We ran r2SCAN meta-GGA on CaY6O6N2 (Fm-3m) and found that its 633 nm reflectivity contrast between light polarizations is 0 points, its imaginary part of the interband dielectric function averaged over 800–2500 nm is 0.3, its average 700–1350 nm optical absorption per particle volume for a small spherical nanoparticle in water is 37.9 μm² per μm³ and its average 400–700 nm optical absorption per particle volume for a small spherical nanoparticle in water is 17.1 μm² per μm³.
We ran DD-r²SCANH with spin-orbit coupling on MgZn2O3 (Imm2) and found that its calculated bandgap energy is 4.41 eV. When MgZn2O3 (alloy, P63mc) is measured, the band gap is 3.99 eV (film, optical transmission).
When AlBN2 (P2) is calculated with r2SCAN meta-GGA, the net spin moment is 0.00 μB/atom.
We ran an optimally tuned hybrid on tetragonal LiBO2 and found that its calculated bandgap energy is 11.10 eV. Measurements on LiBO2 (P21/c) find an optical gap of 7.56 eV (vacuum-UV transmission cutoff).
When BiSrSb (Cmmm) is calculated with r²SCAN+rVV10, the crystallographic density Dx is 7.15 g/cc, the E_compound − E_competing phases is 24 meV per atom, the E_coh is 3.19 eV per atom and the D(EF) is 0.29 per eV per atom.
We ran HSE06 with spin-orbit coupling where it matters on LiBaSb (P63/mmc) and found that its electron band mass is 0.38 m0.
When TiRu2O6 (P42/mnm) is calculated with r2SCAN meta-GGA, the net spin moment is 0.00 μB/atom.
When Zn3Zr2TiN6 (P31m) is calculated with r²SCANh (remark: without LO-TO splitting), the highest-frequency Γ mode without LO–TO splitting is 706 1/cm.
We ran DFT-LDA on AlBeSr2 (R3m) and found that its modulus of elasticity in shear is 9 GPa and its elastic modulus (E) is 25 GPa.
When the AlY2LiB8(122) surface (Amm2) is calculated with DFT (PBEsol), the surface energy γ is 2.15 J/m².
When Ga2O3 (R-3) is calculated with HSE06 hybrid DFT, the calculated bandgap energy is 4.25 eV. Measurements on Ga2O3 (phase not stated) find a band gap of 4.6 eV (probably optical gap).
We ran r²SCAN+rVV10 on the ordered CdSe1.5S0.5(201) surface (Pc) and found that its surface energy γ is 0.56 J/m².
When Ta2BiLaCa4O12 (P1) (temperature: 300) is calculated with r2SCAN meta-GGA, the lattice thermal conductivity along the most conductive direction at 300 K (BTE, r2SCAN) is 1.87 W/mK, the average LTC at 300 K excluding isotope scattering, from r2SCAN Boltzmann transport calculations is 1.77 W/mK, the proportion of heat-carrying phonon scattering due to four-phonon interactions in an r2SCAN BTE calculation at 300 K is 16.8 %, the phonon mean free path at which the normalized cumulative κL reaches 0.5 (BTE with r2SCAN, T = 300 K) is 28.0 nm, the κ_lat along the a axis at 300 K from the phonon Boltzmann equation in r2SCAN is 1.73 W/mK and the r2SCAN lattice thermal conductivity κL in the b direction at 300 K from the phonon Boltzmann equation is 1.78 W/mK.
When ScTaO4 (I-4m2) is calculated with r2SCAN meta-GGA, the ε∞ is 4.36, the frequency of the softest optical mode at the Brillouin-zone center is 104 1/cm, the highest phonon frequency at Γ with the non-analytical term correction is 828 1/cm and the average frequency of the IR-active modes is 131 1/cm.
We ran r²SCAN+rVV10 on PtGeSe (P213) and found that its volume per atom is 18.4 Å³/atom. Experimentally, PtGeSe (Pca21) has a volume of 18.24 Å³/atom (diffraction).
We ran Boltzmann equation in r²SCAN on AlBeAsTe (P3m1) (temperature: 300, grain: 20) and found that its orientation-averaged phonon thermal conductivity at 300 K from r²SCAN Boltzmann transport calculations is 49.79 W/mK, its κ_lat along the lowest-conductivity axis (T = 300 K, BTE, r²SCAN) is 37.83 W/mK, its max/min LTC anisotropy at 300 K (DFT-r2SCAN + BTE) is 1.47, its average phonon linewidth-to-frequency ratio at 300 K from the Boltzmann transport equation with r2SCAN is 0.33 %, its coherence fraction κC/(κP + κC) at 300 K from r2SCAN BTE calculations is 0.03 % and its mean phonon thermal conductivity κph at 300 K and 20 nm grain size calculated with the r2SCAN functional is 6.4 W/mK.